Calculated properties

PBE+U gives Eu₄CoSn₁₂ [#229] a lattice constant a of 9.716 Å.
PBEsol predicts that ScBiO₃ [#161] has a lattice constant a of 5.718 Å, a lattice constant c of 14.32 Å, a density of 7.421 g/cm³ and a mean distance to the nearest neighbour of 2.106 Å.
PBEsol predicts that TiNbN2 [C2/m] (-0.75% uniaxial strain along [010]) has a lattice constant a of 10.08 Å, a lattice constant b of 3.010 Å, a lattice constant c of 5.304 Å, a density of 7.093 g/cm³, a mean distance to the nearest neighbour of 2.121 Å and a shortest distance from N to its first shell of neighbours of 2.081 Å.
PBE predicts that CdZn₃Se₃Te [#25] has a lattice constant a of 4.213 Å, a lattice constant b of 4.214 Å, a lattice constant c of 11.96 Å, a density of 5.266 g/cm³, a mean distance to the nearest neighbour of 2.548 Å and a shortest distance from Se to its first shell of neighbours of 2.507 Å.
PBEsol predicts that Y₂AuCuSb₄ [#115] (ε_biax = +1% in the (001) plane) has a lattice constant a of 4.338 Å, a lattice constant c of 9.703 Å, a density of 8.417 g/cm³, a mean distance to the nearest neighbour of 2.935 Å, a shortest distance from Cu to its first shell of neighbours of 2.760 Å and a longest distance from Cu to its first shell of neighbours of 3.266 Å.
PBEsol predicts that PdNiSi₂ [#31] (-2.4% [010] uniaxial strain) has a lattice constant a of 3.444 Å, a lattice constant b of 5.241 Å, a lattice constant c of 5.826 Å, a density of 6.988 g/cm³, a mean distance to the nearest neighbour of 2.330 Å and a shortest distance from Si to its first shell of neighbours of 2.322 Å.
r2SCAN predicts that kesterite Cu2ZnSnSe4 [I-4] (-2.25% biaxial strain in the (001) plane) has a lattice constant a of 5.571 Å, a lattice constant c of 11.70 Å, a density of 5.735 g/cm³, a mean distance to the nearest neighbour of 2.426 Å, a shortest distance from Sn to its first shell of neighbours of 2.573 Å and a longest distance from Sn to its first shell of neighbours of 2.573 Å. As measured, Cu2ZnSnSe4 (tetragonal, I-4) has a = 5.688, c = 11.347 Å (single crystal, grown by Bridgman method). As measured, unstrained Cu2ZnSnSe4 (tetragonal, I-4) has a density of 5.689 g/cm³.
PBEsol predicts that Na₆AsPSe₈ [#81] (ε_biax = -1.5% in the (001) plane) has a lattice constant a of 7.146 Å, a lattice constant c of 7.389 Å, a density of 3.854 g/cm³, a mean distance to the nearest neighbour of 2.535 Å, a shortest distance from P to its first shell of neighbours of 2.230 Å and a longest distance from P to its first shell of neighbours of 2.230 Å.
PBEsol predicts that SrCaZr₂O₆ [#121] (+1% [001] uniaxial strain) has a lattice constant a of 5.661 Å, a lattice constant c of 8.370 Å, a density of 5.028 g/cm³, a mean distance to the nearest neighbour of 2.176 Å, a shortest distance from O to its first shell of neighbours of 2.083 Å and a longest distance from O to its first shell of neighbours of 2.093 Å.
PBEsol gives CsFe₂SiAs [#107] a lattice constant a of 3.668 Å, a lattice constant c of 15.45 Å, a density of 5.553 g/cm³, a mean distance to the nearest neighbour of 2.543 Å, a shortest distance from Cs to its first shell of neighbours of 3.557 Å and a longest distance from Cs to its first shell of neighbours of 3.668 Å.
PBEsol gives WMoMnB₂ [#65] (ε_biax = -1.5% in the (001) plane) a lattice constant a of 7.992 Å, a lattice constant b of 8.007 Å, a lattice constant c of 3.189 Å, a density of 11.60 g/cm³, a mean distance to the nearest neighbour of 2.111 Å and a shortest distance from Mo to its first shell of neighbours of 2.299 Å.
r2SCAN predicts that Th₃Tl₅ [#63] (ε_biax = +0.5% in the (001) plane) has a lattice constant a of 10.41 Å, a lattice constant b of 8.445 Å, a lattice constant c of 10.43 Å, a density of 12.45 g/cm³, a mean distance to the nearest neighbour of 3.169 Å and a shortest distance from Th to its first shell of neighbours of 3.147 Å.
PBEsol gives Sr₂BiTaO₆ [#25] (P = 4 GPa) a lattice constant a of 3.945 Å, a lattice constant b of 7.613 Å, a lattice constant c of 5.236 Å, a density of 6.981 g/cm³, a mean distance to the nearest neighbour of 2.080 Å and a shortest distance from Sr to its first shell of neighbours of 2.366 Å.
PBEsol predicts that TaSiCSn [#156] (P = 5 GPa) has a lattice constant a of 3.101 Å, a lattice constant c of 22.89 Å, a density of 8.879 g/cm³, a mean distance to the nearest neighbour of 2.157 Å, a shortest distance from Si to its first shell of neighbours of 1.766 Å and a longest distance from Si to its first shell of neighbours of 1.903 Å.
PBE predicts that ordered Cd₀.₅Zn₀.₅S [#156] has a lattice constant a of 4.002 Å, a lattice constant c of 6.617 Å, a density of 4.377 g/cm³, a mean distance to the nearest neighbour of 2.409 Å, a shortest distance from Zn to its first shell of neighbours of 2.351 Å and a longest distance from Zn to its first shell of neighbours of 2.420 Å.
PBE gives barium lead oxide [#74] a lattice constant a of 6.132 Å, a lattice constant b of 8.678 Å, a lattice constant c of 6.218 Å, a density of 7.879 g/cm³, a mean distance to the nearest neighbour of 2.312 Å and a shortest distance from O to its first shell of neighbours of 2.212 Å. Measurements on it find a = 6.007, b = 8.476, c = 6.063 Å (diffraction, on the paper's own axes). Measurements on BaPbO3 (perovskite type) find a density of 8.352 g/cm³ (X-ray cell volume).
PBE gives Fe₃C₂ [#139] a lattice constant a of 2.814 Å, a lattice constant c of 11.61 Å, a density of 6.920 g/cm³, a mean distance to the nearest neighbour of 1.891 Å, a shortest distance from Fe to its first shell of neighbours of 1.867 Å and a longest distance from Fe to its first shell of neighbours of 1.995 Å.
PBE gives trinickel nitride [#182] (ε_biax = +1% in the (0001) plane) a lattice constant a of 4.655 Å, a lattice constant c of 4.257 Å, a density of 7.904 g/cm³, a mean distance to the nearest neighbour of 1.886 Å, a shortest distance from N to its first shell of neighbours of 1.886 Å and a longest distance from N to its first shell of neighbours of 1.886 Å. In experiments on unstrained Ni3N (hexagonal, P6322), a = 4.616, c = 4.298 Å and the density is 7.66 g/cm³.
PBEsol predicts that Ga₂AlInAsBi₃ [#8] has a lattice constant a of 14.76 Å, a lattice constant b of 4.406 Å, a lattice constant c of 7.678 Å, a density of 6.638 g/cm³, a mean distance to the nearest neighbour of 2.630 Å and a β of the conventional cell of 99.89 °.
PBE predicts that HgSiNP [#156] (+1.5% [112̄0] uniaxial strain) has a lattice constant a of 3.639 Å, a lattice constant c of 6.179 Å, a density of 6.352 g/cm³, a mean distance to the nearest neighbour of 2.003 Å, a shortest distance from N to its first shell of neighbours of 1.678 Å and a longest distance from N to its first shell of neighbours of 1.678 Å.
PBEsol predicts that B2 rubidium chloride has a lattice constant a of 3.888 Å, a density of 3.417 g/cm³, a mean distance to the nearest neighbour of 3.367 Å, a shortest distance from Cl to its first shell of neighbours of 3.367 Å and a longest distance from Cl to its first shell of neighbours of 3.367 Å. Experimentally, RbCl (cubic, Fm-3m) has a density of 2.76 g/cm³ (298 K).
PBE predicts that Ba2TiPbO6 [P4/mmm] (at 5 GPa) has a lattice constant a of 4.144 Å, a lattice constant c of 8.234 Å, a density of 7.348 g/cm³, a mean distance to the nearest neighbour of 2.177 Å, a shortest distance from Ti to its first shell of neighbours of 1.910 Å and a longest distance from Ti to its first shell of neighbours of 2.072 Å.
PBE+U gives Li₂NiO₂F [#12] a lattice constant a of 5.126 Å, a lattice constant b of 2.813 Å, a lattice constant c of 14.21 Å and a β of the conventional cell of 92.10 °.
PBE gives K₄Ni₇In₂ [#166] a lattice constant a of 6.071 Å and a lattice constant c of 28.41 Å.
PBE+D3(BJ) gives AlB₅P₆ [#38] (P = 1.5 GPa) a lattice constant a of 6.545 Å, a lattice constant b of 3.268 Å, a lattice constant c of 17.47 Å, a density of 2.372 g/cm³, a mean distance to the nearest neighbour of 1.878 Å and a shortest distance from B to its first shell of neighbours of 1.781 Å.
PBE predicts that SrAl₂ZrO₆ [#123] has a lattice constant a of 3.716 Å, a lattice constant c of 7.453 Å, a density of 5.304 g/cm³ and a mean distance to the nearest neighbour of 1.997 Å.
PBE gives ordered NiSi₀.₂₅Ge₀.₇₅ [#6] (ε_biax = +2% in the (010) plane) a lattice constant a of 5.462 Å, a lattice constant b of 3.339 Å, a lattice constant c of 5.916 Å, a density of 7.399 g/cm³, a mean distance to the nearest neighbour of 2.349 Å and a shortest distance from Si to its first shell of neighbours of 2.290 Å.
r2SCAN predicts that ordered CoGe₀.₂₅Si₀.₇₅ [#146] (P = 3 GPa) has a lattice constant a of 6.228 Å, a lattice constant c of 7.681 Å, a density of 7.582 g/cm³, a mean distance to the nearest neighbour of 2.303 Å, a shortest distance from Co to its first shell of neighbours of 2.292 Å and a longest distance from Co to its first shell of neighbours of 2.748 Å.
PBE predicts that HfTa₃Si₄ [#25] (P = 5 GPa) has a lattice constant a of 3.268 Å, a lattice constant b of 8.060 Å, a lattice constant c of 4.879 Å, a density of 10.77 g/cm³, a mean distance to the nearest neighbour of 2.661 Å and a shortest distance from Hf to its first shell of neighbours of 2.711 Å.
rev-vdW-DF2 gives Ni₂PAsSe₆ [#8] (ε_biax = -1.2% in the (001) plane) a lattice constant a of 6.157 Å, a lattice constant b of 10.65 Å, a lattice constant c of 6.515 Å, a density of 5.614 g/cm³, a mean distance to the nearest neighbour of 2.346 Å and a shortest distance from P to its first shell of neighbours of 2.256 Å.
PBEsol gives In₄GaAlN₆ [#156] a lattice constant a of 3.401 Å, a lattice constant c of 16.70 Å, a density of 6.353 g/cm³ and a mean distance to the nearest neighbour of 2.031 Å.
PBEsol gives mullite-type Bi₂Al₄O₉ (ε_biax = +2% in the (001) plane) a lattice constant a of 7.845 Å, a lattice constant b of 8.312 Å, a lattice constant c of 5.656 Å, a density of 6.032 g/cm³, a mean distance to the nearest neighbour of 1.864 Å and a shortest distance from O to its first shell of neighbours of 1.755 Å. When Bi2Al4O9 (Pbam) is measured, a = 7.713, b = 8.114, c = 5.691 Å (diffraction, on the paper's own axes). When unstrained Bi2Al4O9 (Pbam) is measured, the density is 6220 kg/m³.